First-principles data

[PBEsol] NbLaSr2O6 [No. 12]: transverse wave speed cT in a polycrystalline solid = 2.880 km/s, Debye temperature from elastic wave velocities = 391.2 K
[r2SCAN] V2HfSiC4 [No. 156], pressurized to 16 GPa: volume per atom = 11.2 Å^3/atom
[r2SCAN] MoCrW2 [No. 123]: density of states within about 0.2 eV of the Fermi energy = 0.480 states/eV per atom, mean Fermi speed = 5.470 10⁵ m/s
[HSE06] GaIn4P3As2 [No. 44], +1% equibiaxial strain in (001): calculated smallest direct gap = 1.022 eV, strain-induced change in total energy = 1.888 meV/atom, average in-plane normal stress (+ tensile, − compressive) = 1.595 GPa
[PET-OMAD-S (machine-learned potential)] Ga5Al2P4Sb3 [R3m], +2.4% biaxial strain in the (10-10) plane: volume per atom = 24.4 Å^3/atom
[vdW-DF3-opt2] As2Se3 [No. 164]: K0 = 40 GPa; vs measured: As2Se3 (amorphous): bulk modulus = 14.038 GPa (298 K, isothermal, ultrasonic interferometry)
[r2SCAN] Al5Y3O12 [No. 230], same cell size and shape as Y3Fe5O12: calculated electronic band gap = 4.96 eV; vs measured: unstrained Al5Y3O12 (Ia-3d): band gap = 8.0 eV
[PBEsol+DMFT] ScVO3 [Pnma]: largest screened d-shell local moment in the paramagnetic phase = 1.913 μ_B, largest unscreened (instantaneous) d-shell local moment = 2.136 μ_B
[r2SCAN] Ru7Mn3 [P3m1], on the lattice of Fe7Mn3: nearest-neighbor distance averaged over all atoms = 2.346 Å, average distance from the Ru site to its 12 nearest neighbors = 2.443 Å
[PBEsol] Al2Ti6PN [No. 12]: calculated electronic band gap = 0.00 eV
[HSE06] AlInCu2S2Se2 [No. 1], pressurized to 3 GPa: volume per atom = 20.8 Å^3/atom
[PBEsol+DMFT] MoZr4N4 [No. 87]: largest screened d-shell local moment in the paramagnetic phase = 0.123 μ_B, largest unscreened (instantaneous) d-shell local moment = 1.728 μ_B, effective mass enhancement = 1.082
[r2SCAN] Li3BiTe4 [I4/mmm]: ρ_calc = 5.630 g/cm^3, nearest-neighbor distance averaged over all atoms = 2.947 Å, a = 6.058 Å, cell length c = 11.90 Å, average distance from the Li site to its 6 nearest neighbors = 3.001 Å
[SevenNet-l3i5 (machine-learned potential)] Ag3Rh2Sc3 [No. 189]: ΔEf = -0.60 eV/atom
[evGW0@r²SCAN] HfGeO4 [No. 12]: lowest photon energy hν with α ≥ 10 μm⁻¹ = 7.218 eV, optical reflectivity at a wavelength of 589 nm = 8.343 %, index of refraction at 589 nm = 1.812, k at 589 nm = 0.000, index of refraction at 193 nm = 2.128, k at 193 nm = 0.010
[HSE06+D3(BJ)] C12H12S4 [P21/c], at 3 GPa: volume per atom = 8.7 Å^3/atom; vs measured: C12H12S4 (P21/c) at ambient pressure: volume = 10.66 Å³/atom (296 K, diffraction)